DFT results

GGA-PBE predicts that BaSrFeH6 in F-43m has an average volume per atom of 13 A^3/atom.

GGA-PBEsol gives Ga2Al3N5 in R3m an electron band mass of 0.24 m_0.

PBE+D3(BJ) gives HfTi4Se10 in P-3m1 (external pressure of 3 GPa) an average volume per atom of 20 A^3/atom.

MACE-MPA-0 (machine-learned potential) gives In3Pb2 in C2/m (remark: doubtful) a compression modulus of 35 GPa.

HSE06@PBE gives a 2D slab of Ge2TeSe (+2% uniaxial strain along the shortest lattice vector) (remark: doubtful) an ionization potential (IP) of 4.7 eV.

SevenNet-l3i5 (machine-learned potential) gives La4FeRu3Si4 in I-42m (remark: without LO-TO splitting) an ω_max(Γ) of 377 cm-1.

LDA (VWN) predicts that Cr2SeTe in P4mm has an average DOS within approximately ±0.2 eV of the Fermi level of 1.006 states/eV per atom, a mean Fermi speed of 1.992 10⁵ m/s, a spin polarisation of the electronic states near the Fermi level of 28.35 % and a maximum site-projected spin moment of 0.210 Bohr magnetons.

optB88-vdW predicts that AgInAsCl in I212121 (-1% biaxial strain in the (001) plane) has a strain-induced change in total energy of 0.554 meV atom⁻¹ and an avg. in-plane stress (+ = tension) of -0.317 GPa.

PET-MAD-S 1.6 (machine-learned potential) predicts that Li2TaNbO6 in R3 ((0001) in-plane biaxial strain of +2.4%, no out-of-plane cell relaxation) has a strain-induced change in total energy of 12.81 meV atom⁻¹ and an avg. in-plane stress (+ = tension) of 7.453 GPa.

GGA-PBEsol predicts that a 2D slab of ZrTiSeS3O2 (+1% equibiaxial in-plane strain) has a mh* (harmonic average over directions) of 0.314 m_0, a strain-induced change in total energy of 1.386 meV atom⁻¹ and a mean in-plane 2D stress (positive = tensile) of 1.249 N/m.

SevenNet-0 (machine-learned potential) predicts that Pb8Cd2S5Te5 in Cm (-2% strain applied along the [100] axis) has an average volume per atom of 30 A^3/atom.

GGA-PBEsol gives B2 MnRh (ε_biax = +1% in the (001) plane) an average volume per atom of 13 A^3/atom. As measured, unstrained MnRh (Pm-3m) has a volume of 14.10 Å³/atom (diffraction).

GGA-PBE gives BaSnS2 in R-3m a mh* (harmonic average over directions) of 0.578 m_0, a Voigt–Reuss–Hill shear modulus of 25.29 GPa, a polycrystalline Young's modulus (Hill) of 64.47 GPa, a C11 of 77.72 GPa and a C12 of 26.63 GPa.

GGA-PBE predicts that CoNiO3 in R-3 (ε_biax = -4.5% in the (0001) plane) has an average DOS within approximately ±0.2 eV of the Fermi level of 0.404 states/eV per atom, a spin polarisation of the electronic states near the Fermi level of 95.00 % and a maximum site-projected spin moment of 0.803 Bohr magnetons.

GGA-PBEsol gives Ge5C7 in Cm (ε_biax = -0.75% in the (010) plane) an average volume per atom of 12 A^3/atom.

DFT-LDA predicts that Cd2SSe in Pmn2_1 has an average volume per atom of 26 A^3/atom.

PBE0+D3(BJ) gives InGa2AlP4 in R3m a calculated min. direct gap of 2.458 eV.

PBE+D2 predicts that wurtzite aluminum nitride in P6_3mc (+2% strain applied along the [0001] axis) has an average volume per atom of 11 A^3/atom. Experimentally, unstrained AlN (P63mc) has a volume of 10.43 Å³/atom (diffraction).

r²SCAN gives a 2D slab of PbBr2 (lead bromide) an electron band mass of 0.35 m_0.

PET-OMat-S+D3(BJ) (machine-learned potential) predicts that BaTiO3 (barium titanate) in Amm2 (-1.5% strain applied along the [001] axis) has a strain-induced change in total energy of 1.524 meV atom⁻¹ and a σ_uniaxial (tensile > 0) of -2.558 GPa.

GGA-PBEsol gives cubic cesium lead chloride (ε_biax = +1.6% in the (111) plane) a strain-induced change in total energy of 1.181 meV atom⁻¹ and an avg. in-plane stress (+ = tension) of 0.371 GPa.

r²SCAN gives CsCl-type MgTl (remark: without LO-TO splitting) an ω_max(Γ) of 150 cm-1.

MACE-MPA-0 (machine-learned potential) predicts that Mg3CdZn2O6 in P3m1 has an average volume per atom of 13 A^3/atom.

GGA-PBEsol gives a 2D slab of Hf2ZrS3Se3 (+0.5% uniaxial strain along the shortest lattice vector) (remark: doubtful) an electron band mass of 0.38 m_0.